Task: estimate the r2SCAN result for LuAuSi [P-6m2].
Answer: cell length a 4.280 Å and length of lattice vector c 7.187 Å
Measurements on it find a = 4.267 Å (single crystal, single-crystal diffractometry).

Q: What does rev-vdW-DF2//r2SCAN+rVV10 give for the reaction MoF6 → MoF5* + F* at a full inhibitor layer of bis(dimethylamino)dimethylsilane (bound by SiMe2(NMe2)2 + H* → SiC4H12N* + C2H7N; 1.8 per nm²) on a-Al2O3 (7.2 OH/nm²) (1.11 nm² supercell) (remark: not checked against measurements; from a constrained structure, not a true saddle; one patch of a glass that a learned potential made; other bonds change too; the slab has a lower form; the top may be a constrained point on the way into the layer)?
A: The saddle-point energy relative to the isolated reactants is -0.20 eV and the transition-state energy difference between the inhibited and uninhibited surfaces (inhibited − uninhibited, each at its best site) is 1.24 eV.

Q: What does LDA give for HfO2:La (Pca2₁, 12.5% cation-site substitution, 3.12% of O sites vacant for charge balance) (zero stress, single Hf28La4O62 SQS, single domain, axis 1 ∥ long axis, axis 3 ∥ P (fluorite reference)) (remark: not checked against measurements; the polar phase is strongly distorted)?
A: The d33 is 1.0 pm/V, the d31 is -0.7 pm/V, the d32 is -2.8 pm/V, the d15 is 3.2 pm/V, the d24 is 10.6 pm/V and the d33,f (clamped film, along c) is -0.32 pm/V.

Task: estimate the HISS result for oxygen vacancy in amorphous In–Ga–O (In:Ga = 1:2) (180-atom supercell, sample 4) (remark: a learned potential made the glass; not checked against measurements; corrected for the glass's own relaxation).
Answer: (+2/0) charge transition level below the conduction band minimum, between the most stable site of each charge state 0.20 eV

Task: estimate the RPBE//rev-vdW-DF2 result for the reaction Al(CH2CHCH2)(N(CH3)2)* → Al(CH2CHCH2)* + N(CH3)2* on Al/Ir-terminated IrAl(110) (remark: this method puts whole depositions too far uphill).
Answer: reaction energy with each species adsorbed separately 0.86 eV

Q: What does rev-vdW-DF2 give for cyclo[CH(SiH3)CHCHCHCH] adsorbed on Si-terminated IrSi(011) (axes b < a < c) (remark: some starts fell apart, so it may be short-lived)?
A: The ZPE change on adsorption is 0.03 eV, the net Bader charge of the adsorbate is -1.11 e, the ΔΦ_ads at an area of 1.57 nm² per adsorbate is -0.24 eV and the highest harmonic wavenumber of the adsorbate is 3101 cm⁻¹.

Task: estimate the PBE0-D3(BJ)//ωB97X-D3(BJ) result for the gas-phase dissociative electron attachment e⁻ + NtBu → (CH3)2CN⁻ + CH3 (parent molecule: tert-butylnitrene) (remark: not checked against measurements).
Answer: 0 K thermochemical threshold energy 0.44 eV

Q: What does rev-vdW-DF2 give for dissociation of adsorbed Al(CH3)2ClI into adsorbed Al(CH3)2Cl and an adsorbed I atom on Al-terminated γ-TiAl(110)?
A: The Al-I bond length in the transition state (breaking bond) is 3.31 Å, the abs(ν_imag) at the TS, rigid slab is 43 cm⁻¹, the Bader charge on the adsorbate in the transition state (net) is -0.89 e and the zero-point energy correction to the forward activation energy is -0.01 eV.

Task: estimate the rev-vdW-DF2 result for the decomposition of surface-bound CH2CH to surface-bound CH2 and CH on silicon-terminated CoSi2(111).
Answer: TS bond distance of the cleaving C–C bond 2.35 Å, abs(ν_imag) at the TS, rigid slab 260 cm⁻¹, Bader charge on the adsorbate in the transition state (net) -1.74 e and zero-point energy correction to the forward activation energy -0.09 eV

Q: What does HSE06 on r2SCAN geometries give for a Zn atom (bonded to 5 O at 1.94 to 2.26 Å) in amorphous InZnO_x (In/Zn = 2/1) (quenched, defect-free, sample ID 1) (remark: such values missed their lab check; a learned potential made the glass)?
A: The electric quadrupole interaction constant C_Q(⁶⁷Zn) is 21.9 MHz.

Task: estimate the r2SCAN+rVV10 result for Ti-doped tetragonal Hf0.5Zr0.5O2 (P42/nmc) with 6.25% of the cation sites substituted (Hf15Zr15Ti2O64 SQS supercell, one configuration, matched to the polar phase's (001) plane at -3% biaxial strain, own lowest-energy orientation) (remark: not checked against measurements; the tetragonal cell is distorted, and is tetragonal only on average).
Answer: theoretical band-gap energy (counting any defect levels) 3.89 eV

Task: estimate the ωB97M-V with measured sublimation enthalpies and rev-vdW-DF2's formation energy of the solid result for the reaction 6 Al(CH3CH(CH2)CH3)3(g) + Ru(chd)(CO)3(g) → RuAl6(s) + C6H6(g) + 9 CH3CH(CH3)CH3(g) + 9 CH3C(CH2)CH3(g) + 3 CO(g) + H2(g) (chd: 1,3-cyclohexadiene) (remark: this method missed its lab check).
Answer: ΔHr at 298 K -0.06 eV

Q: What does LAK on r2SCAN geometries give for a hydroxyl's O at interstitial H (charge -1; with two electrons trapped on metals) in InGaZnO4 in a low-density amorphous state at 5.24 g/cm³ (remark: such values missed their lab check; a learned potential made the glass; some sites may ionize in a larger cell; some sites aren't minima in HSE06; most sites include a lasting rearrangement of the glass; most sites are probably less stable than at charge +1)?
A: The size of the quadrupole coupling C_Q of ¹⁷O (mean over the 3 sites where it's bonded to 3 In) is 5.84 MHz, the mean magnitude of the ¹⁷O quadrupolar coupling constant C_Q over the 6 sites coordinated by 1 In and 1 Ga is 6.19 MHz, the mean magnitude of the ¹⁷O quadrupolar coupling constant C_Q over the 6 sites coordinated by 1 In and 1 Zn is 6.68 MHz and the mean magnitude of the ¹⁷O quadrupolar coupling constant C_Q over the 3 sites coordinated by 1 In and 2 Zn is 6.11 MHz.

Task: estimate the collision theory for hard spheres 5 Å across result for the insertion reaction NbF5 + SiH2 → Nb(SiH2F)F4 in the gas phase (remark: not checked against measurements; no saddle was found, and the real rate may be far lower; may be far slower at low pressure).
Answer: log10 of an upper limit on the rate constant (cm³ molecule⁻¹ s⁻¹) at 100 °C in the high-pressure limit -9.4, log10 of an upper limit on the rate constant (cm³ molecule⁻¹ s⁻¹) at 200 °C in the high-pressure limit -9.3, log10 of an upper limit on the rate constant (cm³ molecule⁻¹ s⁻¹) at 300 °C in the high-pressure limit -9.3 and log10 of an upper limit on the rate constant (cm³ molecule⁻¹ s⁻¹) at 400 °C in the high-pressure limit -9.2

Q: What does HSE06 (partly with r2SCAN force constants) + T-matrix and Boltzmann transport give for a substitutional C impurity at the Be site in bromellite (BeO) (defects of charge +2 at 1 × 10²⁰ cm⁻³, no scattering by free electrons or holes) (remark: the same calculation in r2SCAN missed its lab check on dopants that give free carriers; the defect's scattering is probably a little low)?
A: The average phonon-defect scattering rate at 3 THz due to force-constant changes only is 0.19 ns⁻¹, the average phonon-defect scattering rate at 4 THz due to force-constant changes only is 0.71 ns⁻¹, the average phonon-defect scattering rate at 6 THz due to force-constant changes only is 5.7 ns⁻¹, the average phonon-defect scattering rate at 8 THz due to force-constant changes only is 33 ns⁻¹, the average phonon-defect scattering rate at 12 THz due to force-constant changes only is 160 ns⁻¹ and the average phonon-defect scattering rate at 16 THz due to force-constant changes only is 210 ns⁻¹.

Q: What does r2SCAN give for an O atom (bonded to 3 Ga and 1 Zn; to 2 Ga and 1 Zn without the defect; 2.48 Å from the defect) at an O vacancy holding two H (charge 0; as two H on metals; the missing O was bonded to 1 In, 1 Ga and 2 Zn; nearest metals In at 1.9 Å, Ga at 2.0 Å, Zn at 2.1 Å, Zn at 2.2 Å and Zn at 3.6 Å) in amorphous In-Ga-Zn-O (In:Ga:Zn = 2:1:1) (remark: not checked against measurements; a learned potential made the glass; with the core hole its sign may differ)?
A: The O 1s binding energy shift in the initial-state approximation, relative to the O mean in the pristine film is 0.75 eV and the ΔEB(O 1s, initial state) with respect to the same site in the defect-free cell is 0.17 eV.